In4SiO8 [#12] / r2SCAN / energy of formation: -1.92 eV per atom
Hf4VCr2N7 [#12] / r2SCAN (remark: doubtful: it includes the strain energy of another functional's geometry) / energy of formation: -1.49 eV per atom
ordered Sn0.75Ge0.25O [#8] / rev-vdW-DF2 / energy of formation: -1.29 eV per atom
SnGe7 [Pmm2] / PBE / energy of formation: 0.02 eV per atom
Fe3Co2Ni [P4/mmm] / PBE / energy of formation: -0.01 eV per atom
lead sulphide [#63] / rev-vdW-DF2 / energy of formation: -0.63 eV per atom [experiment: PbS (Fm-3m): formation enthalpy = -100.4 kJ/mol (298 K)]
CdZnSnO4 [#74] / PBEsol / energy of formation: -1.34 eV per atom
FeNbSe4 [P-6m2] / LDA (remark: doubtful: it includes the strain energy of another functional's geometry) / energy of formation: -0.54 eV per atom
LaRu3Si2 [#191] / PBEsol / energy of formation: -0.65 eV per atom
Nb3Sn [Pm-3m] / PET-MAD-S 1.6 (machine-learned potential) / energy of formation: -0.12 eV per atom [experiment: NbSn0.3333 (alloy, Pm-3n): formation enthalpy = -21.59 kJ/mol (298 K, Knudsen effusion mass spectrometry at high temperature)]
SbNbO4 [#14] / r2SCAN / energy of formation: -2.26 eV per atom
Lu2GaAlO6 [Cm] / PBE / energy of formation: -2.79 eV per atom
Zr3Ge3N8 [#146] / BLYP (remark: doubtful: it includes the strain energy of another functional's geometry) / energy of formation: -0.74 eV per atom
KYCo2O6 [P4/mmm] / AM05 (remark: doubtful: it includes the strain energy of another functional's geometry) / energy of formation: -1.65 eV per atom
beta-gallia / SevenNet-0+D3(BJ) (machine-learned potential) / energy of formation: -1.96 eV per atom [experiment: formation enthalpy = -256 kcal/mol]
NbSiC2 [#186] / PBE / energy of formation: 0.09 eV per atom
Ag5CuSn2 [#25] / MACE-MPA-0 (machine-learned potential) / energy of formation: 0.02 eV per atom
CuSnO2 [P4mm] / r2SCAN+D3(BJ) / energy of formation: -0.93 eV per atom
Hf4ZrO10 [C2/m] / PBEsol / energy of formation: -3.60 eV per atom
MnPt2Ni9 [#123] / PBEsol (remark: doubtful: it includes the strain energy of another functional's geometry) / energy of formation: -0.04 eV per atom
ZrSn2PtS8 [#12] / PBEsol / energy of formation: -0.66 eV per atom
RuCu [#166] / PBE / energy of formation: 0.30 eV per atom
Tl2NiSnTe4 [#121] / PET-OMat-S (machine-learned potential) (remark: doubtful: it relaxed to a cell whose proportions differ from the given one's by over 8%) / energy of formation: -0.15 eV per atom
SiZrO4 [#115] / MACE-MPA-0 (machine-learned potential) / energy of formation: -2.69 eV per atom [experiment: SiZrO4 (α, I41/amd): formation enthalpy = -3.5087 eV/atom (298 K)]